Simulation summary

1. YLuAu<sub>6</sub> (Pmm2), +1.5% axial strain in the [001] direction: GGA-PBEsol average volume per atom 18.9 Å³ per atom
2. Ca<sub>2</sub>CrAs<sub>3</sub> (P-1): GGA-PBEsol average volume per atom 21.5 Å³ per atom
3. Cd<sub>2</sub>Hg<sub>2</sub>S<sub>3</sub>Se (Pm), -0.75% (010) biaxial strain: r²SCAN average volume per atom 26.4 Å³ per atom
4. Ba<sub>2</sub>InP<sub>2</sub> (Cmc2<sub>1</sub>): SevenNet-0 (machine-learned potential) (remark: doubtful: it relaxed to a cell whose proportions differ from the given one's by over 8%) average volume per atom 32.2 Å³ per atom
5. HfPdSi (Pnma), +3% (001) biaxial strain: r²SCAN average volume per atom 16.6 Å³ per atom [measured: unstrained HfPdSi (Pnma): volume 16.05 Å³/atom (diffraction)]
6. FeBr<sub>4</sub> (I-42m): r2SCAN+D3(BJ) average volume per atom 30.2 Å³ per atom
7. GeSi<sub>8</sub>C (R3m), -1.5% axial strain in the [11-20] direction: r²SCAN average volume per atom 18.2 Å³ per atom
8. NaGaCr<sub>2</sub>O<sub>8</sub> (C2/m), +3.6% (100) biaxial strain: HSE average volume per atom 14.2 Å³ per atom